Computed values

Experiment gives RbAuCl4 (C2/c) b = 5.902 Å (crystal structure determination, on the paper's own axes). When rubidium tetrachloroaurate(III) (RbAuCl₄) [C2/c, #15] is calculated with LAK, the length of lattice vector a is 12.287 Å, the b-axis lattice constant is 5.771 Å, the lattice parameter c is 9.929 Å and the unit-cell angle β is 101.08 °.
Measurements on Ag7AsS6 (P213) find a volume of 20.52 Å³/atom (diffraction). We ran r2SCAN+D3 on Ag7AsS6 [P213] and found that its volume per atom is 20 Å^3/atom.
We ran RPBE on KAsSe₂ [Cc, #9] and found that its length of lattice vector a is 8.162 Å, its b-axis lattice constant is 11.972 Å, its lattice parameter c is 13.151 Å and its unit-cell angle β is 106.64 °.
When BaNd2Ti3O10 [P21/m] is calculated with r2SCAN+rVV10 (remark: it relaxed far from the starting structure; 4f levels left out), the computed bandgap is 2.8 eV.
Experimentally, As2S3 (P21/c) has a volume of 23.38 Å³/atom (diffraction). When orpiment (As2S3) [P21/c] is calculated with vdW-DF-cx, the volume per atom is 22 Å^3/atom.
As measured, Mn3Al2Si3O12 (Ia-3d) has a = 11.6 Å (spessartite (garnet, S1_4)). When Mn₃Al₂Si₃O₁₂ [Ia3̄d, #230] is calculated with r2SCAN0, the length of lattice vector a is 11.548 Å.
As measured, Ir2S3 (Pbcn) has a formation enthalpy of -234 kJ/mol. We ran MS2 on diiridium trisulfide (Ir₂S₃) [Pbcn, #60] and found that its E_form is -0.3 eV/atom.
When CoS2 (Pa-3) is measured, the formation enthalpy is -36.6 kcal/mol (pyrite, 298 K). When cattierite (cobalt disulphide) is calculated with DFT-PBEsol, the E_form is -0.5 eV/atom.
In the lab, Ni2HfAl (Fm-3m) shows a = 6.08 Å. When Heusler Ni₂HfAl is calculated with DFT-r2SCAN, the length of lattice vector a is 6.034 Å.
When YNiSi₃ (yttrium nickel silicide) [Cmmm, #65] is calculated with r2SCAN0, the E_form is -0.7 eV/atom.
In the lab, CeS (Fm-3m) shows a bulk modulus of 82 GPa (powder, isothermal, static compression). When NaCl-type cerium monosulfide is calculated with DFT-r2SCAN, the K_0 is 75 GPa.
When CuAl2-type iron digermanide is calculated with DFT-PBE, the E_form is -0.1 eV/atom.
As measured, PbMoO4 (I41/a) has a formation enthalpy of -1051.9 kJ/mol, or -1.817 eV/atom (wulfenite, 298.15 K). When wulfenite (lead molybdenum oxide) [I4₁/a, #88] is calculated with RPBE, the E_form is -1.7 eV/atom.
In the lab, WB2 (P63/mmc) shows a volume of 8.91 Å³/atom (diffraction). When hP12-tungsten diboride [P6₃/mmc, #194] is calculated with r2SCANh, the volume per atom is 9 Å^3/atom.
As measured, CuSe (P63/mmc) has a volume of 19.31 Å³/atom (diffraction). We ran revPBE+D3 on hexagonal cupric selenide and found that its volume per atom is 19 Å^3/atom.
We ran DFT-r2SCAN on BaLa₂In₂S₇ (barium lanthanum indium sulfide) [Pbam, #55] and found that its volume per atom is 25 Å^3/atom.